Computed values

Formula & Symmetry & Case & experiment & Method & Remark & Result \\
\hline
BaBiSbO6 & P312 & - & - & HSE06+BSE & - & E$_{b}$^exc of the direct-exciton ground state 0.857 eV; lowest optically allowed excitonic transition energy 2.746 eV \\
Cu$_{2}$HgPbS$_{4}$ & I$\bar{4}$2m, tetragonal & - & - & r2SCAN & - & formation enthalpy -0.31 eV atom⁻¹ \\
NaIrTe$_{2}$ & P$\bar{3}$m1, trigonal & - & - & PBEsol & - & bulk modulus K 50 GPa \\
Cd$_{2}$MnI$_{6}$ & P$\bar{3}$1m, trigonal & - & - & LDA & doubtful & m$_{h}$* (harmonic average over directions) 0.791 mₑ \\
B$_{3}$N$_{2}$P & Imm2, orthorhombic & -1.5% biaxial strain in the (100) plane & - & r2SCAN & - & volume 7.5 Å3/atom \\
Sc$_{3}$Pd$_{2}$Au & P4/mmm, tetragonal & - & - & MACE-MPA-0 (machine-learned potential) & - & modulus of rigidity (Hill average) 33.44 GPa; polycrystalline Young's modulus (Hill) 89.45 GPa; elastic stiffness coefficient c$_{11}$ 127.6 GPa; elastic stiffness coefficient c$_{12}$ 74.34 GPa; elastic stiffness coefficient c$_{13}$ 75.18 GPa; elastic stiffness coefficient c$_{33}$ 121.1 GPa \\
Ga2Al2P3Sb & P3m1 & - & - & HSE06 & - & theoretical E$_{g}$^dir 0.513 eV; m$_{h}$* (harmonic average over directions) 0.210 mₑ; modulus of rigidity (Hill average) 46.19 GPa; polycrystalline Young's modulus (Hill) 115.7 GPa; elastic stiffness coefficient c$_{11}$ 145.9 GPa; elastic stiffness coefficient c$_{12}$ 49.19 GPa \\
CaLuSe2 & R-3m & - & - & PBEsol & - & direction-averaged ρλ 17.26 10⁻¹⁶ Ω m²; ρλ figure of merit for basal-plane transport 15.20 10⁻¹⁶ Ω m²; (ρλ)_c 23.69 10⁻¹⁶ Ω m²; Voigt-Reuss-Hill Poisson ratio ν$_{VRH}$ 0.243; polycrystalline longitudinal elastic wave velocity v$_{l}$ 4.361 km/s; speed of sound (shear waves, polycrystal) 2.541 km/s \\
D03 Fe$_{3}$Ge & - & - & Fe3Ge (Pm-3m): ordered moment 2.2 μB (for Fe, by magnetisation measurements) & r²SCAN+SOC & - & N(E) within ~0.2 eV of E$_{F}$ 0.816 states/eV per atom; maximum atom-resolved spin moment 2.670 Bohr magnetons; magnitude of the largest atomic orbital magnetic moment 0.073 Bohr magnetons \\
AlGaZnO$_{4}$ & R3m, rhombohedral & - & - & PBEsol & - & volume 10.3 Å3/atom \\
Sr$_{3}$ZnMg$_{3}$Si$_{2}$ & P$\bar{6}$2m, hexagonal & - & - & MACE-MPA-0 (machine-learned potential) & without LO-TO splitting & ω$_{max}$(Γ) 215 cm^-1 \\
InGa$_{5}$AlAs$_{7}$ & R3m, rhombohedral & - & - & PBEsol & - & volume 23.4 Å3/atom \\
Na$_{2}$SrPbI$_{6}$ & R3, rhombohedral & - & - & HSE06 & - & theoretical bandgap 4.18 eV \\
CrB-type HfNi & - & - & - & PBEsol & - & bulk modulus K 165 GPa \\
Sr$_{2}$PtCo$_{3}$ & R$\bar{3}$m, rhombohedral & - & - & r2SCAN & without LO-TO splitting & ω$_{max}$(Γ) 181 cm^-1 \\
Y$_{3}$PTe$_{2}$ & P$\bar{3}$m1, trigonal & - & - & LDA & - & N(E) within ~0.2 eV of E$_{F}$ 0.477 states/eV per atom \\